According to mBEEF, tetragonal PtZn₂In (#119) (on the lattice of PtAu2In) has an average DOS within approximately ±0.2 eV of the Fermi level of 0.258 states/eV per atom and an average electron speed at the Fermi level of 9.013 10⁵ m/s. According to mBEEF, monoclinic Ti₄MoWC₄ (#6) (-0.75% biaxial strain in the (001) plane) has an average DOS within approximately ±0.2 eV of the Fermi level of 0.267 states/eV per atom. At the r2SCAN level, cubic Co₂AlSi (#225) (-0.8% biaxial strain in the (110) plane) shows an average DOS within approximately ±0.2 eV of the Fermi level of 0.251 states/eV per atom, an average electron speed at the Fermi level of 7.136 10⁵ m/s, a spin polarisation of the electronic states near the Fermi level of 56.26 %, a largest atomic spin magnetic moment of 0.729 Bohr magnetons, a strain energy E_s of 1.926 meV per atom and a direction-averaged in-plane stress σ_ip (positive for tension) of -3.681 GPa. According to HISS, tetragonal CuAuAgIn (#119) has an average DOS within approximately ±0.2 eV of the Fermi level of 0.244 states/eV per atom and an average electron speed at the Fermi level of 14.72 10⁵ m/s. At the PBEsol level, Ti2VSi2Ge (Cmmm) shows an average DOS within approximately ±0.2 eV of the Fermi level of 0.609 states/eV per atom, a Hill shear modulus of 51.71 GPa, a polycrystalline Young's modulus (Hill) of 138.9 GPa, a Poisson's ratio (Voigt–Reuss–Hill average) of 0.344, a v_L (polycrystal) of 6.321 km/s and a v_t (polycrystal) of 3.086 km/s. According to HSE06, hexagonal Ta₄Cr₃ (#191) (+3.6% uniaxial strain along [0001]) has an average DOS within approximately ±0.2 eV of the Fermi level of 0.610 states/eV per atom, a strain energy E_s of 18.52 meV per atom and a uniaxial stress (+ tensile, − compressive) of 10.64 GPa. According to vdW-DF3-opt2, orthorhombic Ti₂Zn₃Ga (#25) has an average DOS within approximately ±0.2 eV of the Fermi level of 0.634 states/eV per atom. At the revTPSS level, LiBeAs (P63/mmc) shows an average DOS within approximately ±0.2 eV of the Fermi level of 0.099 states/eV per atom. At the HISS+SOC level, tetragonal ScZr₂Al (#139) shows an average DOS within approximately ±0.2 eV of the Fermi level of 1.023 states/eV per atom and an average electron speed at the Fermi level of 3.723 10⁵ m/s. At the OFR2 level, monoclinic Mn₂GaC (#12) shows an average DOS within approximately ±0.2 eV of the Fermi level of 0.474 states/eV per atom, an average electron speed at the Fermi level of 3.238 10⁵ m/s, a spin polarisation of the electronic states near the Fermi level of -29.46 % and a largest atomic spin magnetic moment of 2.440 Bohr magnetons. In experiments on Mn2GaC (P63/mmc), the ordered moment is 1.51 μB (film, 150 nm, for Mn, 300 K, neutron diffraction). At the LDA level, tetragonal GaRh₃ (#139) shows an average DOS within approximately ±0.2 eV of the Fermi level of 0.816 states/eV per atom and an average electron speed at the Fermi level of 2.274 10⁵ m/s. According to r2SCAN+rVV10, LaNi2P2 (I4/mmm) (at 6 GPa) has an average DOS within approximately ±0.2 eV of the Fermi level of 0.350 states/eV per atom. At the TM level, hexagonal Co₃Si (#194) (+1% biaxial strain in the (10-10) plane) shows an average DOS within approximately ±0.2 eV of the Fermi level of 0.981 states/eV per atom, a strain energy E_s of 3.412 meV per atom and a direction-averaged in-plane stress σ_ip (positive for tension) of 5.299 GPa. At the PBEsol level, tetragonal Mn₄Fe₂GeSi (#115) (at 16 GPa) shows an average DOS within approximately ±0.2 eV of the Fermi level of 0.361 states/eV per atom, a spin polarisation of the electronic states near the Fermi level of 56.73 % and a largest atomic spin magnetic moment of 2.185 Bohr magnetons. According to LDA, Rh5Ag (P4/mmm) (at 4 GPa) has an average DOS within approximately ±0.2 eV of the Fermi level of 1.301 states/eV per atom. According to PBEsol, cubic MgSc₂Al (#225) has an average DOS within approximately ±0.2 eV of the Fermi level of 0.641 states/eV per atom, an average electron speed at the Fermi level of 3.256 10⁵ m/s, an intraband plasma frequency ω_p (isotropic average) of 3.118 eV and a ⟨ρλ⟩ (orientational average) of 17.88 10⁻¹⁶ Ω m². According to LDA, cubic BaFeO3 (Pm-3m) (+2.4% biaxial strain in the (111) plane, other dimensions held) has an average DOS within approximately ±0.2 eV of the Fermi level of 0.250 states/eV per atom, a spin polarisation of the electronic states near the Fermi level of -27.04 %, a largest atomic spin magnetic moment of 2.720 Bohr magnetons, a strain energy E_s of 16.86 meV per atom and a direction-averaged in-plane stress σ_ip (positive for tension) of 9.758 GPa. At the PBEsol level, cubic AuSb (#225) shows an average DOS within approximately ±0.2 eV of the Fermi level of 0.478 states/eV per atom, an average electron speed at the Fermi level of 12.85 10⁵ m/s, an intraband plasma frequency ω_p (isotropic average) of 9.870 eV and a ⟨ρλ⟩ (orientational average) of 6.897 10⁻¹⁶ Ω m². At the r2SCAN level, tetragonal Fr₂AuCl₅ (#123) (on the lattice of Fr2CuCl5) shows an average DOS within approximately ±0.2 eV of the Fermi level of 0.473 states/eV per atom. At the LDA level, PdCu2Sn4 (R-3m) shows an average DOS within approximately ±0.2 eV of the Fermi level of 0.377 states/eV per atom. At the r2SCAN level, WP2 (C2/m) shows an average DOS within approximately ±0.2 eV of the Fermi level of 0.269 states/eV per atom, an intraband plasma frequency ω_p (isotropic average) of 2.877 eV and a ⟨ρλ⟩ (orientational average) of 27.71 10⁻¹⁶ Ω m². At the HISS level, hexagonal VFeSb (#194) (-1.5% uniaxial strain along [1-100]) shows an average DOS within approximately ±0.2 eV of the Fermi level of 0.396 states/eV per atom. At the HSE06 level, tetragonal Sc₂NiAg (#123) shows an average DOS within approximately ±0.2 eV of the Fermi level of 0.569 states/eV per atom, an average electron speed at the Fermi level of 6.007 10⁵ m/s, a Hill shear modulus of 38.11 GPa, a polycrystalline Young's modulus (Hill) of 100.9 GPa, a C11 of 162.6 GPa and a C12 of 53.70 GPa. At the HSE03 level, VIr2Zn (P4/mmm) shows an average DOS within approximately ±0.2 eV of the Fermi level of 0.585 states/eV per atom and an average electron speed at the Fermi level of 5.642 10⁵ m/s. At the BEEF-vdW level, tetragonal MoCo (#123) shows an average DOS within approximately ±0.2 eV of the Fermi level of 0.690 states/eV per atom and an average electron speed at the Fermi level of 5.037 10⁵ m/s. According to LDA, rhombohedral Nb₂RuAl₃ (#166) has an average DOS within approximately ±0.2 eV of the Fermi level of 0.799 states/eV per atom. At the r2SCAN level, rhombohedral CuZr₂N (#166) shows an average DOS within approximately ±0.2 eV of the Fermi level of 0.374 states/eV per atom, an average electron speed at the Fermi level of 4.195 10⁵ m/s, an intraband plasma frequency ω_p (isotropic average) of 3.594 eV, an intraband plasma frequency ω_p (E ∥ ab) of 3.670 eV, a c-axis unscreened plasma energy of 3.438 eV and a ⟨ρλ⟩ (orientational average) of 17.87 10⁻¹⁶ Ω m². According to HSE12, tetragonal Ga₄AlN₄As (#119) (at 20 GPa) has an average DOS within approximately ±0.2 eV of the Fermi level of 0.022 states/eV per atom. According to r2SCAN+D3(BJ), monoclinic Ba₂Ag₃In (#8) has an average DOS within approximately ±0.2 eV of the Fermi level of 0.569 states/eV per atom. At the r2SCAN level, trigonal MgLaNi₂As₂ (#164) shows an average DOS within approximately ±0.2 eV of the Fermi level of 0.492 states/eV per atom, an intraband plasma frequency ω_p (isotropic average) of 3.797 eV, an intraband plasma frequency ω_p (E ∥ ab) of 3.677 eV, a c-axis unscreened plasma energy of 4.026 eV, a ⟨ρλ⟩ (orientational average) of 16.35 10⁻¹⁶ Ω m² and a resistivity–mean free path product in the basal plane of 16.95 10⁻¹⁶ Ω m². According to PBEsol, rhombohedral AgInS₂ (#166) has an average DOS within approximately ±0.2 eV of the Fermi level of 0.193 states/eV per atom and an average electron speed at the Fermi level of 3.401 10⁵ m/s. At the WC level, orthorhombic Y₂ZrScP₂ (#71) shows an average DOS within approximately ±0.2 eV of the Fermi level of 1.117 states/eV per atom.